Formula & Symmetry & System & expt. & Theory & Remark & Result \\
\hline
ordered Cd$_{0.5}$Zn$_{0.5}$O (11-20) surface & No. 156 & 5.1 Å thick & - & MACE-MPA-0 (machine-learned potential) & - & surface energy γ 0.68 J m-2 \\
Li2TaNbO6 & R-3 & Mo substituting for Ta, 1 in 4 & - & DFT (PBE) & doubtful & cell spin magnetic moment 0.333 μ_B; max. atomic spin moment m$_{s}$ 0.230 μ_B \\
InAl$_{2}$NP$_{2}$ (11-20) surface & No. 156 & 7.5 Å thick & - & PBEsol+D3(BJ) & - & ionization potential 5.32 eV \\
TiSTe & No. 156 & ultrathin sheet, number of layers: 1 & - & rVV10 & doubtful & N(E) within ~0.2 eV of E$_{F}$ 0.394 states/eV per atom \\
barium silver antimonide (Ba$_{2}$AgSb) & No. 225 & (110) surface plane, 8.7 Å thick & - & DFT (PBE) & - & electron affinity (EA) 2.76 eV \\
NiAs-type AuSn & - & - & - & rev-vdW-DF2 & - & N(E) within ~0.4 eV of E$_{F}$ 0.333 states/eV per atom \\
CoPd & R-3m & - & - & DFT (PBE) & - & length of lattice vector a 2.683 angstrom; unit cell dimension c 12.87 angstrom; theoretical density 10.27 g/cc; mean nearest-neighbour distance 2.646 angstrom; shortest interatomic distance 2.646 angstrom \\
alpha-PbO & P4/nmm & - & volume 19.64 Å³/atom (2 K, diffraction) & DFT-LDA & - & volume per atom 18.8 A^3/atom \\